Calculated properties

When PmMg9Cd6Bi11 in P1 is calculated with r2SCAN, the ΔEf is -0.2 eV per atom.

We ran r2SCAN on ZnThO3 in Pnma and found that its ΔEf is -3.0 eV per atom.

When Y7Fe6Co16 in Fm-3m is calculated with r2SCAN, the ΔEf is -0.1 eV per atom.

We ran r2SCAN+U on FeO (iron monoxide) in I-4m2 and found that its ΔEf is -1.4 eV per atom. When FeO (Fm-3m) is measured, the formation enthalpy is -272 kJ/mol (powder, tabulated thermochemical value).

We ran r2SCAN on NiMnSe2 in P-3m1 and found that its ΔEf is -0.6 eV per atom.

When Y2AlGe2 in P4/mbm is calculated with r2SCAN, the ΔEf is -0.8 eV per atom.

We ran r2SCAN+D4 on AsCl2F7 in P1 and found that its ΔEf is -1.5 eV per atom.

We ran r2SCAN+rVV10 on chalcopyrite silver aluminum ditelluride and found that its ΔEf is -0.4 eV per atom.

When Ti2CoAs2 in Pn-3m is calculated with PBE, the ΔEf is -0.6 eV per atom.

When NaDyPt4 in F-43m is calculated with PBE, the ΔEf is -0.8 eV per atom.

We ran HSE06 on Y2HfO5 in Cc and found that its ΔEf is -3.6 eV per atom.

We ran r2SCAN+rVV10 on URuSb in P-62m and found that its ΔEf is -0.5 eV per atom.

We ran r2SCAN+U on Na3Cr5O8 in P2/m and found that its ΔEf is -2.1 eV per atom.

We ran PBE on CsZn2AlTe4 in Ama2 and found that its ΔEf is -0.6 eV per atom.

We ran r2SCAN+rVV10 on ordered Sn0.5Ge0.5Te in Cm and found that its ΔEf is -0.2 eV per atom.

We ran PBE on U4Si3 in C2/m and found that its ΔEf is -0.3 eV per atom.

We ran r2SCAN+U on LiBaMnO3 in Immm and found that its ΔEf is -2.2 eV per atom.

When CaHg2Al2 in I4/mmm is calculated with r2SCAN, the ΔEf is -0.3 eV per atom.

When TiMnFe4Si2 in I41/amd is calculated with PBE, the ΔEf is -0.5 eV per atom.

We ran r2SCAN+U on Cu2TiF6 in P-31m and found that its ΔEf is -2.5 eV per atom.

We ran r2SCAN on FeBe4Si in F-43m and found that its ΔEf is -0.2 eV per atom.

We ran PBE on AgHgSI in Pmma and found that its ΔEf is -0.2 eV per atom.

We ran r2SCAN on Rb4OCl2 in I4/mmm and found that its ΔEf is -1.7 eV per atom.

When AgFe3Se5 in P1 is calculated with r2SCAN, the ΔEf is -0.3 eV per atom.